With r²SCAN0, we obtain for orthorhombic BaMnF4 (barium manganese fluoride) (Cmc21, orthorhombic) a lattice constant a of 4.221 Å, a lattice constant b of 15.045 Å and a lattice constant c of 5.947 Å. As measured, it has a = 4.237, b = 15.17, c = 6.021 Å (296 K, diffraction, on the paper's own axes).
Calculations on B1 lithium bromide with vdW-DF-cx yield a lattice constant a of 5.449 Å. When it is measured, a = 5.5 Å (rock-salt, powder X-ray diffraction).
Calculations on RbBi2 (Fd-3m) with rVV10 yield a lattice constant a of 9.699 Å. Experimentally, RbBi2 (Fd-3m) has a = 9.601 Å (C15 Cu2Mg type).
Calculations on double perovskite cesium sodium bismuth chloride with r²SCAN0 yield a lattice constant a of 10.861 Å. Measurements on it find a = 10.839 Å (cubic double perovskite, single crystal, 300 K, X-ray diffraction).
With vdW-DF3-opt2, we obtain for bromellite (beryllium oxide) a lattice constant a of 2.701 Å and a lattice constant c of 4.389 Å. Experimentally, it has a = 2.698, c = 4.377 Å (bromellite (zincite type), 299 K, X-ray diffraction).
Calculations on orthorhombic intermetallic YGa (Cmcm, orthorhombic) with DFT-PBE yield a lattice constant a of 4.344 Å, a lattice constant b of 10.912 Å and a lattice constant c of 4.073 Å. Experimentally, YGa (Cmcm) has a = 4.302, b = 10.86, c = 4.073 Å (on the paper's own axes).
With r²SCANh, we obtain for tetragonal lanthanum dicarbide a lattice constant a of 3.953 Å and a lattice constant c of 6.563 Å. When it is measured, a = 3.935, c = 6.575 Å (powder diffraction).
With r²SCAN+rVV10, we obtain for Gd(NO3)(OH)2 (P21) a lattice constant a of 6.245 Å, a lattice constant b of 3.710 Å, a lattice constant c of 7.663 Å and a cell angle β of 97.00 degrees.
With r²SCAN+D3, we obtain for orthorhombic Ir2S3 (iridium(III) sulfide) (Pbcn, orthorhombic) a lattice constant a of 8.464 Å, a lattice constant b of 6.004 Å and a lattice constant c of 6.142 Å.
Calculations on orthorhombic KCN (potassium cyanide) (Pmmn, orthorhombic) with BEEF-vdW yield a lattice constant a of 4.282 Å, a lattice constant b of 6.269 Å and a lattice constant c of 5.383 Å. As measured, it has a = 4.187 Å (45 K, time-of-flight neutron powder diffraction, on the paper's own axes).
Calculations on monoclinic NaB3O5 (sodium triborate) (P21/c, monoclinic) with LAK yield a lattice constant a of 8.843 Å, a lattice constant b of 11.097 Å, a lattice constant c of 12.040 Å and a cell angle β of 90.28 degrees.
Calculations on CeRhIn5 (P4/mmm) with BLYP yield a lattice constant a of 4.835 Å and a lattice constant c of 7.764 Å. As measured, it has a = 4.652, c = 7.542 Å (x-ray diffraction).
Calculations on trigonal Na2SO3 (sodium sulfite) (P-3, trigonal) with DFT-r2SCAN yield a lattice constant a of 5.461 Å and a lattice constant c of 6.068 Å. In the lab, it shows a = 5.45, c = 6.14 Å (G3_2).
With revTPSS, we obtain for tetragonal YNaTe4O10 (P42/nbc, tetragonal) a lattice constant a of 9.031 Å and a lattice constant c of 13.406 Å. Measurements on YNaTe4O10 (P42/nbc) find a = 8.934, c = 13.485 Å (298 K, diffraction).
Calculations on orthorhombic CsSmCdSe3 (cesium samarium cadmium selenide) (Cmcm, orthorhombic) with MS2 yield a lattice constant a of 4.309 Å, a lattice constant b of 16.126 Å and a lattice constant c of 11.198 Å. Measurements on CsSmCdSe3 (Cmcm) find a = 4.3, b = 15.779, c = 11.201 Å (153 K, diffraction, on the paper's own axes).
Calculations on tetragonal TlS (I4/mcm) with vdW-DF2 yield a lattice constant a of 8.199 Å and a lattice constant c of 7.227 Å. Experimentally, TlS (I4/mcm) has a = 7.77, c = 6.79 Å.
With DFT-HSE06, we obtain for OsGe2 (C2/m) a lattice constant a of 8.988 Å, a lattice constant b of 3.082 Å, a lattice constant c of 7.690 Å and a cell angle β of 119.22 degrees.
Calculations on tetragonal HfGeO4 (hafnium germanate) (I41/a, tetragonal) with r²SCAN+rVV10 yield a lattice constant a of 4.845 Å and a lattice constant c of 10.483 Å. Experiment gives it a = 4.862 Å (scheelite, X-ray diffraction).
Calculations on rhombohedral B6P (boron subphosphide) (R-3m, rhombohedral) with r²SCANh yield a lattice constant a of 5.971 Å and a lattice constant c of 11.810 Å. Experimentally, it has a = 5.984, c = 11.85 Å (rhombohedral, hexagonal axes).
Calculations on orthorhombic LaFeO3 (Pnma) with vdW-DF2 yield a lattice constant a of 5.770 Å, a lattice constant b of 8.033 Å and a lattice constant c of 5.663 Å. Measurements on it find a = 3.92 Å (perovskite, on the paper's own axes).
Calculations on Cs2PdSe8 (I41/acd) with revPBE+D3 yield a lattice constant a of 14.883 Å and a lattice constant c of 12.807 Å.
Calculations on cubic perovskite cesium tin chloride with optB88-vdW yield a lattice constant a of 5.561 Å. When it is measured, a = 5.589 Å (powder XRD).
Calculations on monoclinic AsSeI (P21/c, monoclinic) with MS2 yield a lattice constant a of 9.291 Å, a lattice constant b of 4.141 Å, a lattice constant c of 13.696 Å and a cell angle β of 133.45 degrees.
Calculations on Magnéli phase W10O29 with r²SCAN+rVV10 yield a lattice constant a of 12.043 Å, a lattice constant b of 3.772 Å, a lattice constant c of 23.648 Å and a cell angle β of 94.40 degrees. Measurements on it find a = 12.08, b = 3.782, c = 23.62 Å (polycrystal, powder X-ray diffraction, on the paper's own axes).
With optB88-vdW, we obtain for body-centered tetragonal indium a lattice constant a of 3.313 Å and a lattice constant c of 5.024 Å. In the lab, In (I4/mmm) shows a = 3.25, c = 4.95 Å (A6, body-centred tetragonal cell).
Calculations on 211 MAX phase vanadium aluminum carbide with rev-vdW-DF2 yield a lattice constant a of 2.895 Å and a lattice constant c of 13.073 Å. Measurements on V2AlC (P63/mmc) find a = 2.91, c = 13.1 Å (MAX phase, single crystal).
Calculations on sulvanite copper niobium sulfide with DFT-PBEsol yield a lattice constant a of 5.422 Å. When Cu3NbS4 (P-43m) is measured, a = 5.501 Å (powder XRD).
With r²SCANh, we obtain for monoclinic K3GdF6 (potassium gadolinium fluoride) (P21/c, monoclinic) a lattice constant a of 6.333 Å, a lattice constant b of 6.607 Å, a lattice constant c of 10.869 Å and a cell angle β of 124.02 degrees. Experiment gives it a = 6.376, b = 6.592 Å (single crystal, single-crystal X-ray diffraction, on the paper's own axes).
With SCAN, we obtain for tetragonal intermetallic ScAu2 (I4/mmm, tetragonal) a lattice constant a of 3.516 Å and a lattice constant c of 8.680 Å. As measured, it has a = 3.508, c = 8.725 Å (MoSi2 type).
Calculations on D023 zirconium trialuminide with r²SCAN0 yield a lattice constant a of 3.988 Å and a lattice constant c of 17.190 Å. Experimentally, it has a = 4.011, c = 17.32 Å (ZrAl3 type (DO23)).
With vdW-DF2, we obtain for orthorhombic Ba2HgS5 (barium mercury sulfide) (Pnma, orthorhombic) a lattice constant a of 12.531 Å, a lattice constant b of 8.951 Å and a lattice constant c of 8.635 Å. Measurements on it find a = 12.19, b = 8.677, c = 8.371 Å (293 K, diffraction, on the paper's own axes).
Calculations on Cd2SiO4 (Fddd) with revTPSS yield a lattice constant a of 6.014 Å, a lattice constant b of 9.840 Å and a lattice constant c of 11.932 Å. Measurements on Cd2SiO4 (Fddd) find a = 6.011 Å (single crystal, single-crystal X-ray diffraction, on the paper's own axes).